When 27H-silicon carbide in P3m1, No. 156 (under uniaxial strain of +1% in the [11-20] direction) is calculated with r2SCAN+D4, the mean atomic volume is 10.3 Å³ per atom. Measurements on unstrained SiC (R3m) find a volume of 10.33 Å³/atom (diffraction).

When tetragonal K2BaIrO4 (potassium barium iridium oxide) in I-4m2, No. 119 (biaxially strained by +2% in the (001) plane) is calculated with HSE06, the largest single-site spin moment (m_max) is 1.737 μ_B, the strain energy per atom is 6.845 meV per atom and the mean in-plane normal stress in the tension-positive convention is 3.278 GPa.

We ran rMGGAC on triclinic AlC4Cs2GaO12 in P-1, No. 2 (under uniaxial strain of +2% in the [100] direction) and found that its optical absorption threshold at 10 per micron is 6.317 eV, its R(589 nm) is 5.768 %, its refractive index n (λ = 589 nm) is 1.632, its imaginary refractive index (589 nm) is 0.000, its refractive index n (λ = 193 nm) is 1.982 and its imaginary refractive index (193 nm) is 0.185.

When hexagonal NbMoC2 (niobium molybdenum carbide) in P-6, No. 174 is calculated with HSEsol (remark: doubtful: it includes the strain energy of another functional's geometry), the ΔE vs. P-62m order is -0.311 meV per atom.

When monoclinic As2C2F12N2Te4 in P2_1/c, No. 14 is calculated with r2SCAN+rVV10, the computed band-gap energy is 1.71 eV.

We ran r2SCAN on Ba4PtOI2 in P2/m and found that its crystallographic density Dx is 5.973 g/cm3, its ⟨dNN⟩ is 2.991 angstrom, its unit cell dimension a is 7.404 angstrom, its cell length b is 4.538 angstrom, its cell length c is 8.729 angstrom and its β angle of the conventional unit cell is 106.0 °.

When monoclinic GeMnTe4 in C2/m, No. 12 is calculated with optB86b-vdW, the mean density of states in a window of roughly ±0.2 eV centred on EF is 0.590 states/eV per atom, the spin polarisation near the Fermi level is 1.87 % and the largest single-site spin moment (m_max) is 2.882 μ_B.

We ran PBEsol on tetragonal Nb-Ru-Mo compound Nb3RuMo4 in P4/mmm, No. 123 and found that its mean density of states in a window of roughly ±0.2 eV centred on EF is 0.895 states/eV per atom, its G_VRH is 78.83 GPa, its polycrystalline Young's modulus (Hill) is 213.6 GPa, its elastic stiffness c11 is 357.6 GPa, its elastic stiffness c12 is 198.7 GPa and its elastic stiffness c13 is 177.6 GPa.

When monoclinic Al5InP2Sb4 in Cm, No. 8 is calculated with PET-MAD-S 1.6 (machine-learned potential), the lowest optical-branch frequency at the BZ center (negative for an imaginary mode) is 39.16 cm-1.

We ran r2SCAN on monoclinic CdGeRb4SnZn in Cm, No. 8 (Cm-ordered, unlike-pair fraction 50%) and found that its relative energy taking the Cm atomic ordering with 100% unlike-species pairs as zero is 3.572 meV per atom.

When monoclinic AsAuSe in P2_1/m, No. 11 (4.5 GPa) is calculated with optB88-vdW, the computed band-gap energy is 0.00 eV.

We ran r2SCAN on hexagonal ruthenium monoboride in P-6m2, No. 187 (under uniaxial strain of -1.6% in the [11-20] direction) and found that its mean density of states in a window of roughly ±0.2 eV centred on EF is 0.255 states/eV per atom, its average vF is 7.108 10⁵ m/s, its strain energy per atom is 4.113 meV per atom and its stress along the uniaxial loading direction (positive for tension) is -8.214 GPa.

We ran HSE06 on hexagonal lithium peroxide and found that its CBM effective mass is 0.83 mₑ.

We ran DD-r2SCANH on cinnabar-type HgSe in P3221 (+3.6% shear strain between [11-20] and [1-100]) and found that its computed band-gap energy is 1.41 eV. In the lab, unstrained HgSe (F-43m) shows a band gap of 0.0 eV (zero-gap material).

We ran GFN1-xTB (tight binding) on orthorhombic C3Si2 in Imma, No. 74 and found that its mean atomic volume is 11.3 Å³ per atom.

We ran GFN1-xTB (tight binding) on WSe2 in P-6m2 (remark: doubtful: it relaxed to a cell whose proportions differ from the given one's by over 8%) and found that its hole effective mass (harmonic mean over directions) is 0.916 mₑ. In experiments on WSe2 (1H monolayer, P63/mmc), the hole mass is 0.42 m_e (monolayer, doped, scanning SET compressibility).

We ran PET-OMat-S (machine-learned potential) on trigonal Sr-Ca-Au compound SrCa3Au4 in P3m1, No. 156 and found that its bulk modulus is 29 GPa.

We ran r2SCAN on orthorhombic Al2Li2S3Se in Amm2, No. 38 (P1-ordered, unlike-pair fraction 50%) and found that its CBM effective mass is 0.32 mₑ.

We ran HSE06+D3 on SO2 in Aea2 and found that its unit cell dimension a is 6.098 angstrom, its cell length b is 5.954 angstrom, its cell length c is 6.277 angstrom, its crystallographic density Dx is 1.867 g/cm3, its ⟨dNN⟩ is 1.423 angstrom and its shortest bond length from S to its first coordination sphere is 1.423 angstrom. In the lab, it shows a = 6.07, b = 5.94, c = 6.14 Å (143 K, diffraction, on the paper's own axes). In the lab, SO2 (phase not stated) shows a density of 1.928 g/cm³ (82 K).

When trigonal Ti2SnPtS8 (titanium tin platinum sulfide) in P3m1, No. 156 (biaxially strained by -2.4% in the (0001) plane) is calculated with rev-vdW-DF2 (remark: doubtful: the gap is so narrow that the bands may be crossed or inverted), the computed lowest direct bandgap is 0.420 eV.

When Sr2Sn3O8 in C2/m is calculated with r2SCAN, the mean atomic volume is 15.0 Å³ per atom.

When rhombohedral PZO in R-3c, No. 167 ([1-100], [0001] shear strain component = +4.5%) is calculated with PBEsol, the computed lowest direct bandgap is 2.385 eV.

We ran HSE06+BSE on monoclinic Cl2HTl in P2_1/m, No. 11 and found that its refractive index n at 589 nm with electron-hole interaction is 2.144.

When orthorhombic As2BIn2Sb in Imm2, No. 44 (under uniaxial strain of +1% in the [100] direction) is calculated with r2SCAN, the unit cell dimension a is 4.079 angstrom, the cell length b is 4.068 angstrom, the cell length c is 18.15 angstrom, the crystallographic density Dx is 5.646 g/cm3, the ⟨dNN⟩ is 2.466 angstrom and the shortest bond length from As to its first coordination sphere is 2.316 angstrom.

When tetragonal Cu-Al compound Cu7Al in I4/mmm, No. 139 is calculated with HSE06, the mean density of states in a window of roughly ±0.2 eV centred on EF is 0.204 states/eV per atom.

When orthorhombic Au3InSb2 (gold indium antimonide) in Cmcm, No. 63 (under uniaxial strain of +2% in the [100] direction) is calculated with BLYP, the mean density of states in a window of roughly ±0.4 eV centred on EF is 0.377 states/eV per atom.

When monoclinic F3In2N3Sc2 in C2, No. 5 is calculated with PET-MAD-S 1.6+D3(BJ) (machine-learned potential), the mean atomic volume is 13.5 Å³ per atom.

When tetragonal Ru-Co-Pt-Cu compound Ru2CoPt4Cu in P4/mmm, No. 123 is calculated with r2SCAN-L (remark: doubtful: it includes the strain energy of another functional's geometry), the formation enthalpy is 0.08 eV atom⁻¹.

We ran LDA on tetragonal AuAlO2 (gold aluminum oxide) in I-42d, No. 122 and found that its mean density of states in a window of roughly ±0.2 eV centred on EF is 0.406 states/eV per atom.

When HfV3Mo2Ge4 in Amm2 is calculated with PET-OMat-S (machine-learned potential), the mean atomic volume is 15.4 Å³ per atom.

When orthorhombic Rb8AgAuBr6 (rubidium silver gold bromide) in Immm, No. 71 is calculated with PET-OMAD-S (machine-learned potential), the lowest optical-branch frequency at the BZ center (negative for an imaginary mode) is 26.52 cm-1.

We ran MACE-MPA-0 (machine-learned potential) on orthorhombic Sc-Zr-Au-Al compound ScZr2Au3Al3 in Amm2, No. 38 (+2% biaxial strain in (001), no Poisson relaxation) and found that its strain energy per atom is 12.19 meV per atom and its mean in-plane normal stress in the tension-positive convention is 4.930 GPa.